DFT results

crystal & symmetry & system & theory & atomic volume [Å3/atom] & experimental value \\
\hline
tetragonal TaHfMoRh & P4mm, #99 & - & optB88-vdW & 17.1 & - \\
monoclinic BiSbS$_{2}$O$_{6}$F$_{2}$ & Pm, #6 & - & PBEsol & 17.2 & - \\
TiRh3 & Pm-3m & -1.5% uniaxial strain along [001] & r²SCAN & 13.9 & unstrained TiRh3 (Pm-3m): volume 13.96 Å³/atom (diffraction) \\
HgGaAlTe4 & I-4 & - & PBEsol & 31.5 & - \\
cubic Ag$_{3}$AsSe$_{4}$ & P$\bar{4}$3m, #215 & - & SCAN+rVV10 & 25.6 & - \\
Hf2Zr2S3Se5 & P3m1 & - & rev-vdW-DF2 & 23.9 & - \\
hexagonal calcium oxide & P6$_{3}$/mmc, #194 & - & r²SCAN & 13.9 & CaO (Fm-3m): volume 13.94 Å³/atom (298 K, diffraction) \\
trigonal Ba$_{3}$Sn$_{2}$PbO$_{9}$ & P$\bar{3}$m1, #164 & - & r²SCAN & 14.6 & - \\